First-principles data

Al2BiLaO6 (R32), strained +3.38% in shear between [1-100] and [0001]; hybrid DFT (HSE06) (remark: doubtful: the cells may differ in a second way, such as a distortion that only some of them made, so their differences needn't come from the stated change); calculated minimum direct band gap 4.250 eV
4H-SiC (P63mc), +3% biaxial strain in the (0001) plane; PBE+D3; electron effective mass 0.33 m_0 [observed: unstrained SiC (4H, P63mc): electron mass = 0.36 m_e (conductivity)]
B4SnZn (Pmmm); rev-vdW-DF2; volume per atom 11.1 A^3/atom
Bi2Fe2Ga2O9 (Pbam); PBE+U; a 8.113 Å; lattice parameter b 8.537 Å; cell parameter along the c axis 6.044 Å [observed: a = 7.959, b = 8.431, c = 5.986 Å (diffraction, on the paper's own axes)]